First-principles data

HSE run on Fr2PdH4 [No. 139] finished: calculated minimum vertical band gap = 3.517 eV, harmonic average of the effective mass of holes over crystal directions = 5.629 m_e, modulus of rigidity (Hill average) = 4.65 GPa, VRH Young's modulus = 12.26 GPa, elastic stiffness coefficient c11 = 15.40 GPa, elastic stiffness coefficient c12 = 8.73 GPa
LDA (VWN) run on Cs2MgCdP2 [No. 115] finished: calculated minimum vertical band gap = 0.728 eV
GW (G0W0 from PBE) run on Ba2HfO4 [I4/mmm] finished: calculated minimum vertical band gap = 4.969 eV
HSE run on Na2MgH4 [No. 139] finished: calculated minimum vertical band gap = 5.037 eV, modulus of rigidity (Hill average) = 24.50 GPa, VRH Young's modulus = 58.52 GPa, elastic stiffness coefficient c12 = 12.94 GPa, elastic stiffness coefficient c13 = 19.27 GPa, elastic stiffness coefficient c33 = 60.09 GPa
MS2 run on RbKAuAs [P21/m] finished: calculated minimum vertical band gap = 1.139 eV
WC run on dicalcium stannate (Ca2SnO4) [No. 55], +3% biaxial (001) strain at constant perpendicular cell length finished: calculated minimum vertical band gap = 2.607 eV [measured: unstrained Ca2SnO4 (Pbam): band gap = 5.05 eV]
HSEsol run on monoclinic digallium trisulfide, (001) in-plane biaxial strain of +3.6% finished: calculated minimum vertical band gap = 2.819 eV [measured: unstrained Ga2S3 (monoclinic, Cc): band gap = 3.05 eV (single crystal, 300 K, thermoreflectance)]
GGA-PBEsol run on Mg2TiO4 [P4322] finished: calculated minimum vertical band gap = 3.505 eV
evGW0@PBEsol run on C4H3F2N [No. 61], pressurized to 3 GPa finished: calculated minimum vertical band gap = 5.741 eV
PBEsol+U run on potassium zirconium fluoride (K2ZrF6) [No. 189], in the K2UF6 lattice finished: calculated minimum vertical band gap = 6.506 eV
GW (G0W0 from HSE06) run on In3Ga2As2Sb3 [No. 5] finished: calculated minimum vertical band gap = 0.592 eV
HSE run on Mg6S4SeTe [No. 8] finished: calculated minimum vertical band gap = 2.726 eV